First-principles data

RhNiAl2 (P4/mmm), -1.2% biaxial strain in the (001) plane by PBEsol -> lattice parameter along the a axis 2.895 Å, c-axis length 5.908 Å, mass per unit volume 7.227 g/cm^3, ⟨dNN⟩ 2.507 Å, shortest bond length from Al to its first coordination sphere 2.488 Å, longest Al bond length in the first coordination shell 3.079 Å
Li₂HgSiTe₄ (#121) by PBEsol (remark: doubtful) -> electron effective mass 0.12 mₑ
NiAl₂ (#225), in the AuAl₂ lattice by PBEsol -> magnetic moment per atom 0.0 μB per atom
InGaP2 (P3m1), +1% uniaxial strain along [11-20] by GFN1-xTB (tight binding) -> strain energy 0.617 meV per atom, tension-positive uniaxial stress 0.858 GPa
AgS₃ (#229) by PET-OMat-S (machine-learned potential) -> E_f 0.3 eV/atom
ScSbSTe₂ (#160) by HSE06 -> calculated band gap 1.3 eV
Sc₂GaN₃ (#71) by PBEsol -> longest Ga bond length in the first coordination shell 2.233 Å
rutile TiO2 (P42/mnm), -1.6% uniaxial strain along [001] by PET-OMat-S (machine-learned potential) -> V/N 11 Å3/atom [observed: unstrained TiO2 (P42/mnm): volume = 10.40 Å³/atom (diffraction)]
SnCd₂F₆ (#65) by PBE -> directionally averaged hole effective mass (harmonic mean) 3.074 mₑ, total-energy difference E − E(ordered I4/mmm) -2.010 meV per atom, Hill-averaged shear modulus GH 20.07 GPa, aggregate Young's modulus Y (VRH) 55.79 GPa, Poisson's ratio (Voigt–Reuss–Hill average) 0.390, polycrystalline longitudinal sound velocity 4.429 km s⁻¹
RuGe (Pm-3m), -2.4% uniaxial strain along [001] by PBE -> V/N 14 Å3/atom
Nb₃Al₃C₅ (#194) by r2SCAN -> E_f -0.4 eV/atom
Y2InGaO6 (P-6m2) by PBEsol -> electron effective mass 0.37 mₑ